{"compound": "VMoN2", "space_group": "P63/mmc", "system": "(10-10) slab, 12.1 Å film", "method": "PET-OMat-S (machine-learned potential)", "surface energy σ [J/m²]": 2.3}
{"compound": "CaAs2O6", "space_group": "P-31m", "system": "Ge-for-As substitution, 1 in 6", "method": "DFT (r2SCAN)", "calculated largest spacing between adjacent energy levels near the Fermi level [eV]": 4.338, "calculated HOMO-LUMO energy gap ΔEHL [eV]": 0.000}
{"compound": "TiNbAl6", "space_group": "Cmmm", "system": "Sn-for-Al substitution (site 2 of 3), 4.17% Sn", "method": "DFT (PBE)", "unit-cell edge length a [Å]": 5.470, "lattice constant b [Å]": 8.668, "lattice parameter c [Å]": 5.465, "doped-site bond distance d_avg, averaged over the 12 nearest neighbours [Å]": 2.904, "relative change in mean atomic volume [%]": 1.286}
{"compound": "LaY7O8H8", "space_group": "P4mm", "method": "r²SCAN+rVV10", "remark": "doubtful: it includes the strain energy of another functional's geometry", "formation energy [eV atom⁻¹]": -2.5}
{"compound": "PbS", "system": "two-dimensional structure", "method": "RPBE", "CBM depth below vacuum [eV]": 2.5}
{"compound": "Hf2Zr2C3N", "space_group": "R-3m", "method": "PET-OMat-S (machine-learned potential)", "volume [Å3/atom]": 13}
{"compound": "AlP", "space_group": "I-4m2", "system": "under -0.8% of biaxial strain in the (001) plane", "method": "DFT (PBE)", "unit-cell edge length a [Å]": 3.866, "lattice parameter c [Å]": 5.545}
{"compound": "schiavinatoite (BNbO4)", "method": "MACE-MPA-0 (machine-learned potential)", "volume [Å3/atom]": 9, "expt.": "volume 8.81 Å³/atom (diffraction)"}
{"compound": "BiSbS2I2", "space_group": "Pmc21", "method": "HSE06@PBE", "calculated band gap [eV]": 2.2}
{"compound": "GeSi7C4", "space_group": "P3m1", "system": "neutral Si vacancy (site 3 of 7), 36-atom cell, from the pure elements", "method": "rev-vdW-DF2", "remark": "doubtful", "formation enthalpy [eV]": -2.0}
{"compound": "NiCu2Al3", "space_group": "P-3m1", "system": "(10-10) slab, 3.6 Å film", "method": "revPBE", "remark": "doubtful: it includes the strain energy of another functional's geometry", "surface energy σ [J/m²]": 1.3}
{"compound": "Ga2AlSbAs2", "space_group": "Imm2", "system": "(100) slab, 4.1 Å film", "method": "revTPSS", "ionization potential [eV]": 5.0}
{"compound": "SnGe", "space_group": "P3m1", "system": "(11-20) slab, 8.6 Å film, hydrogen-capped", "method": "PBEsol+D3(BJ)", "ionization potential [eV]": 4.5}
{"compound": "Si2GeSn", "space_group": "R3m", "system": "(11-20) slab, 8.1 Å film, hydrogen-capped", "method": "DFT (PBE)", "ionization potential [eV]": 4.6}
{"compound": "Sb2Te3", "space_group": "Pnma", "system": "two-dimensional structure, 1 layer", "method": "HSE06@PBE", "CBM depth below vacuum [eV]": 3.8}
{"compound": "CoPd2Ni3", "space_group": "Amm2", "system": "(010) slab, 5.6 Å film", "method": "DFT (PBE)", "magnetization M [μ_B/atom]": 0.8}